## TaNbO4 (Pmmm), +1.2% uniaxial strain along [010]
r2SCAN meta-GGA results
lattice constant a: 2.866 Å
lattice constant b: 7.087 Å
lattice constant c: 7.010 Å
density: 7.880 g/cm³
mean distance to the nearest neighbour: 2.013 Å
shortest distance from Ta to its first shell of neighbours: 1.978 Å

## PdNi3Ag2Sn2 (Pm), ε_biax = -0.75% in the (010) plane
GGA-PBE results
lattice constant a: 4.651 Å
lattice constant b: 4.514 Å
lattice constant c: 5.902 Å
density: 9.858 g/cm³
mean distance to the nearest neighbour: 2.669 Å
shortest distance from Pd to its first shell of neighbours: 2.720 Å

## Mg3Cd4SeTe6 (Cm), ε_biax = -2% in the (001) plane
GGA-PBEsol results
lattice constant a: 14.69 Å
lattice constant b: 4.439 Å
lattice constant c: 13.88 Å
density: 5.050 g/cm³
mean distance to the nearest neighbour: 2.721 Å
shortest distance from Cd to its first shell of neighbours: 2.629 Å

## Rb4SnO4 (P-1), uniaxial [100] strain of +2%
GGA-PBE results
lattice constant a: 7.046 Å
lattice constant b: 7.003 Å
lattice constant c: 10.11 Å
density: 4.058 g/cm³
mean distance to the nearest neighbour: 2.367 Å
shortest distance from Rb to its first shell of neighbours: 2.797 Å
measured: Rb4SnO4 (P-1): a = 6.773, b = 6.776, c = 10.122 Å (diffraction, on the paper's own axes)

## Al2B4N5P (P3m1), P = 3 GPa
r²SCAN+D3(BJ) results
lattice constant a: 2.838 Å
lattice constant c: 19.01 Å
density: 2.482 g/cm³
mean distance to the nearest neighbour: 1.654 Å
shortest distance from Al to its first shell of neighbours: 1.646 Å
longest distance from Al to its first shell of neighbours: 1.659 Å

## RuNiSi2 (P21)
r2SCAN meta-GGA results
lattice constant a: 4.563 Å
lattice constant b: 4.613 Å
lattice constant c: 4.568 Å
density: 7.460 g/cm³
mean distance to the nearest neighbour: 2.364 Å
β of the conventional cell: 90.07 °

## Ba2CuTeSe6 (I4/m), at 1 GPa
r2SCAN meta-GGA results
lattice constant a: 6.717 Å
lattice constant c: 12.45 Å
density: 5.555 g/cm³
mean distance to the nearest neighbour: 2.704 Å
shortest distance from Cu to its first shell of neighbours: 2.378 Å
longest distance from Cu to its first shell of neighbours: 2.378 Å

## ordered In0.625Al0.25Ga0.125Te (C2)
r2SCAN meta-GGA results
lattice constant a: 12.09 Å
lattice constant b: 7.033 Å
lattice constant c: 12.12 Å
density: 5.538 g/cm³
mean distance to the nearest neighbour: 2.773 Å
β of the conventional cell: 90.02 °

## Sc2InGaO6 (R3), +1% biaxial strain in the (0001) plane
r2SCAN meta-GGA results
lattice constant a: 5.355 Å
lattice constant c: 14.07 Å
density: 5.281 g/cm³
mean distance to the nearest neighbour: 2.039 Å
shortest distance from O to its first shell of neighbours: 1.975 Å
longest distance from O to its first shell of neighbours: 2.298 Å

## Zn2SSe (P3m1)
GGA-PBE results
lattice constant a: 3.948 Å
lattice constant c: 6.484 Å
density: 4.587 g/cm³
mean distance to the nearest neighbour: 2.392 Å
shortest distance from Zn to another atom: 2.360 Å

## BaFe2Ga2O7 (C2/c)
PBE+U results
lattice constant a: 13.97 Å
lattice constant b: 9.602 Å
lattice constant c: 5.890 Å
β of the conventional cell: 105.0 °

## NbV2Pd5Ni4 (Pmmn)
GGA-PBE results
lattice constant a: 5.351 Å
lattice constant b: 12.99 Å
lattice constant c: 4.705 Å